HSEsol gives S<sub>O</sub> (next to 2 Bi) in Bi<sub>6</sub>MoO<sub>12</sub> (space group R-3) (8.33% S doping) a calculated largest E<sub>g</sub> near the Fermi energy of 2.663 eV and a calculated energy gap between occupied and unoccupied states of 2.663 eV. DFT-HSE06 gives Cd substituting for Al in Sr2AlO3H (space group I4mm) (1 in 9) a calculated largest E<sub>g</sub> near the Fermi energy of 5.113 eV and a calculated energy gap between occupied and unoccupied states of 0.000 eV. DSH predicts that LuScHfO<sub>5</sub> (space group Cmc2<sub>1</sub>) has a calculated largest E<sub>g</sub> near the Fermi energy of 7.793 eV and a calculated energy gap between occupied and unoccupied states of 7.793 eV. DFT-HSE06 predicts that neutral V<sub>Ir</sub> in Ti<sub>2</sub>Fe<sub>2</sub>IrRhAl<sub>2</sub> (space group P-4m2) (simulation box of 32 atoms) has a calculated largest E<sub>g</sub> near the Fermi energy of 1.131 eV and a calculated energy gap between occupied and unoccupied states of 0.000 eV. DFT-HSE06 gives Re<sub>Mn</sub> (site 1 of 2) in ZnMnSiO<sub>5</sub> (space group P-1) (substituted fraction x = 1/4) (remark: not the ground state; doubtful) a calculated largest E<sub>g</sub> near the Fermi energy of 0.820 eV. DFT-HSE06 gives Co<sub>Ru</sub> in RuTlF<sub>6</sub> (space group R-3) (substituted fraction x = 1/4) (remark: doubtful) a calculated largest E<sub>g</sub> near the Fermi energy of 0.808 eV. r²SCAN+D3(BJ)-ATM gives neutral V<sub>S</sub> in ordered Mg<sub>0.25</sub>Zn<sub>0.75</sub>S<sub>0.25</sub>Te<sub>0.75</sub> (space group Amm2) (simulation box of 32 atoms) a calculated largest E<sub>g</sub> near the Fermi energy of 1.313 eV and a calculated energy gap between occupied and unoccupied states of 1.313 eV. r²SCAN+rVV10 predicts that Se<sub>As</sub> (site 2 of 4) in BaIn<sub>2</sub>As<sub>2</sub> (space group P2/m) (substituted fraction x = 1/16) has a calculated largest E<sub>g</sub> near the Fermi energy of 0.360 eV and a calculated energy gap between occupied and unoccupied states of 0.000 eV. r²SCAN+D3(BJ) predicts that Zr<sub>2</sub>SnPtSe<sub>8</sub> (space group P3m1) has a calculated largest E<sub>g</sub> near the Fermi energy of 0.271 eV and a calculated energy gap between occupied and unoccupied states of 0.271 eV. r²SCAN+rVV10 gives Bi<sub>Sn</sub> in SnTi<sub>3</sub>O<sub>7</sub> (space group P2<sub>1</sub>/m) (substituted fraction x = 1/4) (remark: doubtful: the moment doesn't fit the electron count, so bands are partly filled on this k-mesh) a calculated largest E<sub>g</sub> near the Fermi energy of 1.636 eV and a calculated energy gap between occupied and unoccupied states of 0.000 eV. Experiment gives CdTe (P63mc) a band gap of 1.47 eV (film, UV-Vis absorption). HSE06@PBE gives neutral Te<sub>Cd</sub> in hexagonal CdTe (simulation box of 36 atoms) a calculated largest E<sub>g</sub> near the Fermi energy of 1.258 eV and a calculated energy gap between occupied and unoccupied states of 1.258 eV. DFT (LDA) predicts that neutral V<sub>Ag</sub> (site 1 of 2) in Cs<sub>2</sub>Ag<sub>2</sub>ZrS<sub>3</sub>Se (space group P1) (simulation box of 36 atoms) has a calculated largest E<sub>g</sub> near the Fermi energy of 1.870 eV and a calculated energy gap between occupied and unoccupied states of 0.000 eV. Measurements on undoped LaTaN2O (perovskite) find an optical gap of 2.0 eV (powder, from absorption onset wavelength, diffuse reflectance). DFT-HSE06 gives neutral V<sub>N</sub> (5-fold site) in LaTaN<sub>2</sub>O (space group Pmc2<sub>1</sub>) (simulation box of 40 atoms) a calculated largest E<sub>g</sub> near the Fermi energy of 1.035 eV and a calculated energy gap between occupied and unoccupied states of 0.000 eV. DFT (LDA) predicts that Bi<sub>Te</sub> (3-fold site) in ordered Sn<sub>0.5</sub>Ge<sub>0.5</sub>Se<sub>0.75</sub>Te<sub>0.25</sub> (space group Pm) (substituted fraction x = 1/4) has a calculated largest E<sub>g</sub> near the Fermi energy of 0.425 eV and a calculated energy gap between occupied and unoccupied states of 0.000 eV. SCAN+rVV10 predicts that Ge substituting for N in SiC2N4 (space group Pn-3m) (1 in 16) has a calculated largest E<sub>g</sub> near the Fermi energy of 1.365 eV and a calculated energy gap between occupied and unoccupied states of 0.000 eV. DFT-PBEsol gives Li2PbGeS3Se (space group Cm) a calculated largest E<sub>g</sub> near the Fermi energy of 1.826 eV and a calculated energy gap between occupied and unoccupied states of 1.826 eV. DD-r²SCANH predicts that Ir<sub>Zn</sub> in ZnWO<sub>4</sub> (space group P2/c) (substituted fraction x = 1/4) (remark: doubtful) has a calculated largest E<sub>g</sub> near the Fermi energy of 2.026 eV, a net spin magnetization integrated over the cell of 0.250 μ_B and a largest local spin magnetic moment μ<sub>spin</sub> of 0.106 μ_B. PBEsol0 predicts that a neutral As vacancy (3-fold site) in Ba3Au2Zn2As4 (space group P-3m1) (33-atom cell) (remark: doubtful) has a calculated largest E<sub>g</sub> near the Fermi energy of 0.541 eV and a calculated energy gap between occupied and unoccupied states of 0.541 eV. DFT-r2SCAN predicts that a neutral O interstitial in Zn3S2Te (space group R3m) (24-atom cell) has a calculated largest E<sub>g</sub> near the Fermi energy of 0.858 eV and a calculated energy gap between occupied and unoccupied states of 0.858 eV. r²SCAN+D3(BJ) predicts that neutral V<sub>Te</sub> (site 1 of 2) in ordered HfS<sub>1.2</sub>Se<sub>0.4</sub>Te<sub>0.4</sub> (space group Cm) (simulation box of 30 atoms) has a calculated largest E<sub>g</sub> near the Fermi energy of 0.612 eV and a calculated energy gap between occupied and unoccupied states of 0.000 eV. DFT (LDA) predicts that ordered Ga<sub>0.625</sub>Al<sub>0.375</sub>As<sub>0.125</sub>Sb<sub>0.875</sub> (space group Pmm2) has a calculated largest E<sub>g</sub> near the Fermi energy of 0.252 eV and a calculated energy gap between occupied and unoccupied states of 0.252 eV. GW (G0W0@r²SCAN) predicts that a neutral Sr vacancy (site 2 of 2) in Sr3VN3 (space group Cmcm) (28-atom cell) (remark: doubtful) has a calculated largest E<sub>g</sub> near the Fermi energy of 0.915 eV and a calculated energy gap between occupied and unoccupied states of 0.915 eV. r²SCAN+rVV10 predicts that neutral V<sub>Al</sub> in Ga<sub>5</sub>Al<sub>2</sub>As<sub>7</sub> (space group Imm2) (simulation box of 28 atoms) (remark: doubtful: the moment doesn't fit the electron count, so bands are partly filled on this k-mesh) has a calculated largest E<sub>g</sub> near the Fermi energy of 0.810 eV and a calculated energy gap between occupied and unoccupied states of 0.000 eV. DFT-HSE06 predicts that a neutral Cs vacancy (14-fold site) in Cs2PtP2 (space group Cmcm) (30-atom cell) (remark: doubtful: the run may have ended in a false, metastable or unconverged electronic or spin state) has a calculated largest E<sub>g</sub> near the Fermi energy of 1.576 eV, a net spin magnetization integrated over the cell of 0.001 μ_B and a largest local spin magnetic moment μ<sub>spin</sub> of 0.001 μ_B. Experimentally, undoped YNbO4 (monoclinic fergusonite, C2/c) has a band gap of 4.55 eV (powder, UV-vis diffuse reflectance). OFR2 gives Ta<sub>Nb</sub> in YNbO<sub>4</sub> (space group P2/c) (substituted fraction x = 1/4) a calculated largest E<sub>g</sub> near the Fermi energy of 3.547 eV and a calculated energy gap between occupied and unoccupied states of 3.547 eV. AM05+U predicts that Ga<sub>W</sub> in SrWO<sub>4</sub> (space group C2/c) (substituted fraction x = 1/4) has a calculated largest E<sub>g</sub> near the Fermi energy of 3.811 eV and a calculated energy gap between occupied and unoccupied states of 0.000 eV. DFT-HSE06 gives Sr<sub>Pb</sub> in Rb<sub>2</sub>ThPbS<sub>4</sub> (space group P2/m) (substituted fraction x = 1/4) a calculated largest E<sub>g</sub> near the Fermi energy of 2.716 eV and a calculated energy gap between occupied and unoccupied states of 2.716 eV. DFT-HSE06 predicts that B<sub>C</sub> (site 4 of 6) in PbSi<sub>2</sub>C<sub>3</sub> (space group P3m1) (5.56% B doping) has a calculated largest E<sub>g</sub> near the Fermi energy of 1.257 eV and a calculated energy gap between occupied and unoccupied states of 0.000 eV. r²SCAN+D3(BJ) gives neutral V<sub>I</sub> in H<sub>6</sub>CdI<sub>2</sub>C<sub>2</sub>N<sub>2</sub>O<sub>2</sub> (space group P-1) (simulation box of 30 atoms) (remark: doubtful: the cell isn't fully relaxed) a calculated largest E<sub>g</sub> near the Fermi energy of 1.483 eV and a calculated energy gap between occupied and unoccupied states of 0.676 eV. In the lab, undoped TiS2 (P-3m1) shows a band gap of 0.2 eV (approximate, degenerate semiconductor). HISS predicts that Hf<sub>Ti</sub> in cubic TiS<sub>2</sub> (space group Fd-3m) (substituted fraction x = 1/16) has a calculated largest E<sub>g</sub> near the Fermi energy of 0.611 eV and a calculated energy gap between occupied and unoccupied states of 0.611 eV. DFT (LDA) gives Hg substituting for Al (next to 1 In and 3 Se) in InGa2AlSe4 (space group P3m1) (1 in 6) a calculated largest E<sub>g</sub> near the Fermi energy of 0.358 eV and a calculated energy gap between occupied and unoccupied states of 0.000 eV. DFT-HSE06 gives K<sub>Ba</sub> (next to 4 Cl and 2 Si) in Ba<sub>4</sub>SiCl<sub>4</sub> (space group C2/m) (substituted fraction x = 1/12) a calculated largest E<sub>g</sub> near the Fermi energy of 0.515 eV and a calculated energy gap between occupied and unoccupied states of 0.000 eV.